rigid-ion Morse (force field) gives rutile GeO2 (P42/mnm) (+0.5% biaxial strain in the (001) plane) a volume of 9 Å^3/atom. Experiment gives unstrained GeO2 (P42/mnm) a volume of 9.22 Å³/atom (diffraction). rSCAN predicts that fluorite-type barium chloride has a Voigt-Reuss-Hill Poisson ratio ν_VRH of 0.324, a longitudinal sound velocity v_l (polycrystalline) of 3.782 km/s, a transverse sound velocity v_t of the polycrystalline aggregate of 1.928 km/s and a Debye temperature from elastic constants of 200.4 K. DFT (PBE) gives Pt3In intermetallic (Pm-3m, #221) (at the lattice parameters of Ag3In) a density of states within about 0.2 eV of the Fermi energy of 0.949 states/eV per atom, a ⟨v_F⟩ of 3.278 10⁵ m/s, a shear modulus (VRH average) of 29.16 GPa, an aggregate Young's modulus Y (VRH) of 78.45 GPa, an elastic stiffness c11 of 117.5 GPa and an elastic stiffness c12 of 67.99 GPa. BLYP predicts that ScCuS2 (scandium copper sulfide) (P3m1, #156) has a volume of 20 Å^3/atom. As measured, it has a volume of 18.40 Å³/atom (diffraction). DFT (PBEsol) gives ordered Mo0.5W0.5C (P-6m2, #187) a density of states within about 0.2 eV of the Fermi energy of 0.170 states/eV per atom. DFT (PBE) predicts that PbSn2 intermetallic (Fm-3m, #225) (remark: doubtful) has a ⟨v_F⟩ of 7.269 10⁵ m/s. DFT-LDA predicts that vanadium (Im-3m, #229) has a density of states within about 0.2 eV of the Fermi energy of 1.678 states/eV per atom, a ⟨v_F⟩ of 4.216 10⁵ m/s, an isotropically averaged Drude plasma energy of 8.770 eV and a mean ρ_0 × λ over crystal directions of 3.229 10⁻¹⁶ Ω m². In the lab, it shows a plasma energy of 5.2 eV. r2SCAN meta-GGA gives Pt2CuIn (P4/mmm) (on the lattice of Pt2CuAl) an average nearest-neighbor distance of 2.644 angstrom and an average of the 12 shortest interatomic distances from the In site of 2.698 angstrom. DFT (PBEsol) gives rocksalt calcium telluride (pressurized to 6 GPa) a volume of 28 Å^3/atom. In the lab, CaTe (Fm-3m) at ambient pressure shows a volume of 31.93 Å³/atom (diffraction). optB86b-vdW predicts that B3As2N (P3m1) has a volume of 11 Å^3/atom. GW (G0W0@PBE) gives beryllium hydride (P42/mnm, #136) a calculated E_g (direct) of 6.001 eV. DFT (PBEsol) predicts that rutile-type iridium oxide ((001) in-plane biaxial strain of -2.4%) has a phonon contribution to the basal-plane electrical resistivity at 300 K of 6.348 μΩ-cm, a phonon resistivity ρ_ph parallel to c at T = 300 K of 9.661 μΩ-cm, an electron-phonon coupling strength λ of 0.151 and an electronic MFP λ_e (T = 300 K) of 17.90 nm. As measured, unstrained IrO2 (rutile, P42/mnm) has a resistivity of 28 μΩ cm (single crystal, in the basal plane, 300 K, resistivity) and a resistivity of 49 μΩ cm (single crystal, along c, 300 K, resistivity).